DFT results

PtPdSi2 (space group Pmn21), -3% strain applied along the [010] axis by r2SCAN meta-GGA -> mean atomic volume 15 Å3/atom
Ir2CoNi5Si8 (space group Pm), +2% strain applied along the [010] axis by MACE-MPA-0 (machine-learned potential) -> mean atomic volume 13 Å3/atom
AlB2-type LuB2 (space group P6/mmm) by r2SCAN meta-GGA -> mean atomic volume 11 Å3/atom [measured: volume 11.26 Å³/atom (diffraction)]
InGa3Se2S2 (space group P3m1) by PET-OMat-S+D3(BJ) (machine-learned potential) -> mean atomic volume 24 Å3/atom
TaVS5 (space group I4mm) by PET-MAD-S 1.6 (machine-learned potential) -> mean atomic volume 32 Å3/atom
In3P2As (space group P3m1) by DFT (PBE) -> mean atomic volume 28 Å3/atom
Fe3PtNi8 (space group Pmmm), -1.5% biaxial strain in the (001) plane by EAM (force field) -> mean atomic volume 11 Å3/atom
B2 NiBe by DFT (PBE) -> mean atomic volume 9 Å3/atom
RbTlV2O6 (space group Pm) by PBE+U -> mean atomic volume 16 Å3/atom
AgIn (space group P-3m1), (0001) biaxial strain, ε = +1% by DFT (PBE) -> mean atomic volume 22 Å3/atom
BaSrZr2O6 (space group P4/mmm), P = 6 GPa by r2SCAN meta-GGA -> mean atomic volume 14 Å3/atom
CdCl2 (space group R-3m), +3% biaxial strain in the (0001) plane by PBE+D3(BJ) -> mean atomic volume 26 Å3/atom [measured: unstrained CdCl2 (R-3m): volume 24.94 Å³/atom (diffraction)]